Calculated properties

InGaAl4P4As2 (space group C2), Ge substituting for As, 1 in 6 by PBEsol => computed maximum bandgap in the neighbourhood of the Fermi energy 1.002 eV, computed E$_{LUMO}$ − E$_{HOMO}$ 0.000 eV
Hf2Au, (001) film, about 12 Å thick, with Zr for the outermost Hf by LDA => work function φ 4.22 eV
TaVO5 (space group Pmn21), (100) surface, 9.4 Å film by r2SCAN => EA 4.90 eV
IrCo$_{3}$ (space group P$\bar{6}$m2) by PBEsol => average volume per atom 11.6 Å^3/atom
Nb$_{2}$O$_{5}$ (010) surface (space group Pmmn), 12.8 Å film by PBEsol (remark: doubtful: it includes the strain energy of another functional's geometry) => γ$_{surf}$ 0.79 J/m^2
NaMgAs (space group P4/nmm), (001) surface, 14.4 Å film by PBE => computed energy band gap 1.00 eV
HfSnGe2Si2N8 (space group P1), neutral Ge vacancy (site 1 of 2), 28-atom cell by r2SCAN => average outward displacement of the defect's nearest neighbors 0.369 angstrom, maximum host-atom displacement 0.935 angstrom
Co3Ag3Sb2 (space group P4mm), neutral Sb vacancy (13-fold site), 32-atom cell by PBEsol => mean density of states in a window of roughly ±0.4 eV centred on E$_{F}$ 0.941 states/eV per atom, spin polarisation near the Fermi level -49.76 %, net μ$_{spin}$ per cell 15.87 Bohr magnetons, largest on-site spin moment 1.639 Bohr magnetons
TiVGe2 (space group Imm2), (100) surface, 8.0 Å film by PET-MAD-S 1.6 (machine-learned potential) => γ$_{surf}$ 1.77 J/m^2
Zr$_{2}$NbN$_{3}$ (10$\bar{1}$0) surface (space group P$\bar{3}$m1), 11.0 Å film by PBEsol => γ$_{surf}$ 2.67 J/m^2
AuInTe2 (space group R3m), Ag substituting for Au, 1 in 7 by MACE-MPA-0 (machine-learned potential) => energy of substitution -0.10 eV
CoNiIn$_{2}$ (space group P4/mmm) by PET-OMat-S (machine-learned potential) => elastic constant C$_{44}$ 63.06 GPa, Poisson's ratio (Voigt–Reuss–Hill average) 0.350
CoPd (space group Pmmn), (100) surface, 7.9 Å film by r2SCAN (remark: doubtful: it includes the strain energy of another functional's geometry) => γ$_{surf}$ 1.79 J/m^2
B2 ZrOs (110) surface, 7.0 Å film by PBE => work function φ 4.41 eV
zinc-blende GaP (space group F-43m), (110) surface, 15.6 Å film by PBE => ionization energy 5.30 eV [expt.: ionisation energy = 5.95 eV ((110) face)]
HfZr5N6 (space group P-6m2), neutral N vacancy (site 2 of 3), 36-atom cell, from the pure elements by optB88-vdW (remark: doubtful: it includes the strain energy of another functional's geometry) => E$_{f}$ 3.80 eV
SnSi$_{7}$Ge$_{3}$C$_{5}$ (space group Cm) by LDA => mass per unit volume 4.394 g/cm³, mean NN distance 2.008 angstrom, unit cell dimension a 11.89 angstrom, length of lattice vector b 6.914 angstrom, lattice parameter c 6.519 angstrom, β (conventional cell) 123.2 deg
beta-Li$_{3}$Sb, neutral Sb monovacancy, 32-atom cell by PBEsol (remark: doubtful: the moment doesn't fit the electron count, so bands are partly filled on this k-mesh) => net μ$_{spin}$ per cell 0.851 Bohr magnetons, largest on-site spin moment 0.007 Bohr magnetons
CoCu (11$\bar{2}$0) surface (space group P$\bar{6}$m2), 3.7 Å film by PBEsol => work function φ 4.26 eV
HfGeO4 (space group Cmmm), neutral O vacancy (next to 1 Ge and 2 Hf), 24-atom cell, from the pure elements by MACE-MPA-0+D3(BJ) (machine-learned potential) => E$_{f}$ 5.51 eV
Zn, (0001) film, about 7 Å thick, with Hg for the outermost Zn by PBE (remark: doubtful) => mean density of states in a window of roughly ±0.2 eV centred on E$_{F}$ 0.268 states/eV per atom
NbW$_{2}$ (space group I4/mmm), neutral Nb monovacancy, under -1.6% of biaxial strain in the (001) plane, 27-atom cell, Nb-rich by PET-OMAD-S (machine-learned potential) => E$_{f}$ 4.16 eV
rock-salt SnSb (space group Fm-3m), (001) surface, 6.2 Å film by PBE => work function φ 4.46 eV
zinc-blende AlAs (space group F-43m), (110) surface, 14.1 Å film by WC => EA 4.49 eV [expt.: AlAs (F-43m): electron affinity = 3.5 eV (300 K)]